Simulation summary

Task: estimate the r²SCAN result for CrRh (P4/mmm).
Answer: enthalpy of formation 0.10 eV atom⁻¹

Q: What does HSE06 give for Fe3Al (Fm-3m)?
A: The DOS within ~0.2 eV of E_F is 0.532 states/eV per atom, the spin polarization P close to the Fermi level is -57.20 % and the largest local spin magnetic moment μ_spin is 3.114 μB.
Experimentally, Fe3Al (Fm-3m) has an ordered moment of 1.46 μB (for Fe, Fe II site, average).

Task: estimate the PBEsol result for SrLu2S2H4 (I4/mmm) (remark: doubtful: the gap is so narrow that the bands may be crossed or inverted).
Answer: theoretical bandgap 0.09 eV

Task: estimate the r2SCANh result for GeO (Pmn21).
Answer: theoretical lowest direct band-gap energy E_dir 2.862 eV

Q: What does SOGGA11 give for Fe2Pt3Ni (C2/m)?
A: The magnetic moment is 1.29 μB/atom.

Q: What does PBEsol+D3(BJ) give for SrMg2Sb2O8 (R-3)?
A: The theoretical lowest direct band-gap energy E_dir is 1.819 eV.

Q: What does PBEsol give for SiGeO4 (P1)?
A: The volume is 15.6 Å3/atom.

Task: estimate the HISS result for MgScGe2 (P4/mmm).
Answer: wavenumber of the lowest-lying optical phonon at the Brillouin zone centre (negative if imaginary) 122.8 cm⁻¹

Task: estimate the r²SCAN result for TiV2Mo (Fm-3m) (remark: doubtful).
Answer: λ_e-ph 1.905 and electronic MFP λ_e (T = 300 K) 1.082 nm

Q: What does PET-OMAD-S (machine-learned potential) give for CaH2 (Fm-3m)?
A: The bulk elastic modulus is 46 GPa.

Q: What does vdW-DF-cx give for Hf2SnS4Se2 (P-3m1) (+5.4% [0001]/[1-100] shear strain)?
A: The theoretical bandgap is 0.26 eV.

Q: What does HSE06 give for ScRhNi2 (P4/mmm) (remark: doubtful: it relaxed to a cell whose proportions differ from the given one's by over 8%; without LO-TO splitting)?
A: The highest optical phonon frequency at Γ is 255 cm⁻¹.

Task: estimate the r2SCAN+rVV10 result for ZnGaNO (Pca2_1).
Answer: enthalpy of formation -1.19 eV atom⁻¹

Q: What does PBEsol give for Ag2Zn3 (P-3m1) (remark: without LO-TO splitting)?
A: The highest optical phonon frequency at Γ is 206 cm⁻¹.

Task: estimate the TM result for TaN (P-62m) (-0.8% biaxial strain in the (0001) plane).
Answer: volume 11.2 Å3/atom
When unstrained TaN (P-62m) is measured, the volume is 11.34 Å³/atom (diffraction).

Task: estimate the PET-OMat-S (machine-learned potential) result for LaScCu2 (P4/mmm) (on the lattice of LaScZn2) (remark: without LO-TO splitting).
Answer: highest optical phonon frequency at Γ 161 cm⁻¹

Q: What does BLYP give for C40 CrSi2 (P6_222) (-2% (0001) biaxial strain)?
A: The E(ε) − E(0) is 10.67 meV per atom and the average in-plane normal stress (+ tensile, − compressive) is -7.169 GPa.

Q: What does HSE06 give for MnPtBr6 (R-3)?
A: The theoretical bandgap is 2.10 eV.

Q: What does PET-OMat-S (machine-learned potential) give for Pd2CuSn2 (P-3m1) (at the lattice parameters of Pd2AgSn2) (remark: without LO-TO splitting)?
A: The highest optical phonon frequency at Γ is 176 cm⁻¹.

Q: What does SCAN+rVV10 give for Li3PO4 (P-43m)?
A: The volume is 14.9 Å3/atom.
Experimentally, Li3PO4 (Pnma) has a volume of 9.83 Å³/atom (diffraction).

Task: estimate the PBEsol result for Ta6IrPd (I4/mmm).
Answer: bulk elastic modulus 235 GPa

Task: estimate the PET-OMAD-S (machine-learned potential) result for ordered In0.75Al0.25As0.5Sb0.5 (Pmm2) (ε_[010] = +2%, uniaxial) (remark: without LO-TO splitting).
Answer: highest optical phonon frequency at Γ 313 cm⁻¹

Q: What does HSE06 give for La2CuSi3 (P-6m2) (remark: doubtful: it includes the strain energy of another functional's geometry)?
A: The enthalpy of formation is -0.72 eV atom⁻¹.

Q: What does r²SCAN give for BaO2 (Immm)?
A: The density ρ is 5.121 g/cm³, the mean NN distance is 1.905 Å, the lattice parameter a is 4.498 Å, the lattice constant b is 4.648 Å, the length of lattice vector c is 5.252 Å and the average nearest-neighbor distance around Ba (CN = 8) is 2.739 Å.
In the lab, BaO2 (tetragonal, I4/mmm) shows a density of 5.43 g/cm³.

Task: estimate the PBEsol result for AgGeBi (P3m1) (at the lattice parameters of AuGeBi).
Answer: wavenumber of the lowest-lying optical phonon at the Brillouin zone centre (negative if imaginary) 81.12 cm⁻¹

Q: What does r2SCAN+rVV10 give for Cr4Mg (I4/m) (remark: doubtful: it includes the strain energy of another functional's geometry)?
A: The enthalpy of formation is 0.56 eV atom⁻¹.

Q: What does PBEsol give for W3Nb (Pmm2)?
A: The enthalpy of formation is 0.12 eV atom⁻¹.

Q: What does rMS-RPBEl give for SrNiP (P-6m2) (at the lattice parameters of SrPtP) (remark: doubtful)?
A: The magnetic moment is 0.00 μB/atom.

Task: estimate the PET-OMAD-S (machine-learned potential) result for Ag2CuSiTe4 (I-42m) (+3% uniaxial deformation along [001], cell otherwise fixed) (remark: without LO-TO splitting).
Answer: highest optical phonon frequency at Γ 313 cm⁻¹

Task: estimate the HSE06 result for ordered CuIn0.5Ga0.5S2 (I-4) (at the lattice parameters of Cu2InGaSe4).
Answer: theoretical bandgap 2.38 eV

Q: What does PBEsol give for LaPtAs (P-6m2)?
A: The direction-averaged resistivity scaling figure of merit (ρ_0λ) is 29.18 10⁻¹⁶ Ω m², the basal-plane ρλ is 31.01 10⁻¹⁶ Ω m², the ρ_0λ along c is 26.10 10⁻¹⁶ Ω m², the Poisson's ratio (Voigt–Reuss–Hill average) is 0.329, the longitudinal sound speed in the polycrystalline material is 4.059 km/s and the aggregate shear-wave velocity V_S is 2.048 km/s.

Q: What does HSE06 give for ordered Cd0.625Mg0.375Se0.5Te0.5 (R3m)?
A: The theoretical lowest direct band-gap energy E_dir is 1.337 eV.